First-principles data

When BaLa₂Ge₅ [No. 43] is calculated with HSE, the volume per atom is 26.6 Å³/atom.

When MgFe2Se4 [P222] is calculated with r²SCAN+rVV10, the volume per atom is 25.7 Å³/atom.

We ran r²SCAN on BaNiFe₁₀TcO₁₉ [No. 186] and found that its volume per atom is 10.8 Å³/atom.

When Zr₃Ge [No. 86] is calculated with r²SCAN, the volume per atom is 21.1 Å³/atom.

When AcFe₂Ge₂ [No. 12] is calculated with r²SCAN, the volume per atom is 19.7 Å³/atom.

When Gd₂Nb₂O₇ [No. 227] is calculated with r²SCAN, the volume per atom is 12.8 Å³/atom.

When Ti3VRu4Os4Ge4 [P-43m] is calculated with GGA-PBEsol, the volume per atom is 13.7 Å³/atom.

When PtGeO₃ [No. 166] is calculated with r²SCAN, the volume per atom is 12.1 Å³/atom.

When Ti₆FeC₇ [No. 148] is calculated with r²SCAN, the volume per atom is 9.9 Å³/atom.

We ran r²SCAN on BaCuGaP₂ [No. 74] and found that its volume per atom is 20.7 Å³/atom.

When VN [No. 166] is calculated with GGA-PBEsol, the volume per atom is 8.3 Å³/atom. In the lab, VN (Fm-3m) shows a volume of 8.82 Å³/atom (293 K, diffraction).

When Y4RhPt6Ge6 [Im-3m] is calculated with revTPSS, the volume per atom is 17.5 Å³/atom.

We ran r²SCAN+U on TiNb₂O₄ [No. 2] and found that its volume per atom is 12.0 Å³/atom.

When TlSbTe₂ [No. 166] is calculated with r²SCAN+rVV10, the volume per atom is 33.5 Å³/atom. Measurements on it find a volume of 32.93 Å³/atom (diffraction).

When In₅GaAl₆O₁₈ [No. 162] is calculated with HSE, the volume per atom is 10.6 Å³/atom.

We ran r²SCAN+U on CaNiScO₄ [No. 13] and found that its volume per atom is 12.6 Å³/atom.

When Au₂Sc₂SnS₄ [No. 156] is calculated with r²SCAN+rVV10, the volume per atom is 22.3 Å³/atom.

We ran r²SCAN+rVV10 on LiAuSe2 [C2/m] and found that its volume per atom is 21.7 Å³/atom.

When Hf2GeN4 [Imma] is calculated with r²SCAN, the volume per atom is 12.2 Å³/atom.

We ran r²SCAN on ZnGeC [P1] and found that its volume per atom is 16.4 Å³/atom.

We ran r²SCAN+U+rVV10 on AgMnSbO₄F₂ [No. 14] and found that its volume per atom is 11.3 Å³/atom.

We ran r²SCAN on SrAl₃Ge₂ [No. 166] and found that its volume per atom is 22.0 Å³/atom.

When BiSi₂O₄ [No. 5] is calculated with r²SCAN, the volume per atom is 17.0 Å³/atom.

When GaSiO₂(BO₃) [No. 14] is calculated with r²SCAN, the volume per atom is 12.9 Å³/atom.

When GeS₂ [No. 122] is calculated with HSE, the volume per atom is 48.6 Å³/atom. When GeS2 (P21/c) is measured, the volume is 25.78 Å³/atom (diffraction).

When TiV₃C₄ [No. 166] is calculated with r²SCAN, the volume per atom is 9.2 Å³/atom.

When Be₂SiSe₄ [No. 82] is calculated with r²SCAN+rVV10, the volume per atom is 19.8 Å³/atom.

When CuPtMo₂S₆ [No. 5] is calculated with r²SCAN+rVV10, the volume per atom is 19.8 Å³/atom.

When Zn₂Ge₅(NH₂)₄S₁₀ [No. 82] is calculated with HSE, the volume per atom is 31.5 Å³/atom.

When Ta₅Ge [No. 12] is calculated with r²SCAN, the volume per atom is 17.6 Å³/atom.

We ran r²SCAN on Ti3FeC4 [Cmmm] and found that its volume per atom is 9.7 Å³/atom.

When Zr₂VAl₃ [No. 166] is calculated with r²SCAN, the volume per atom is 17.9 Å³/atom.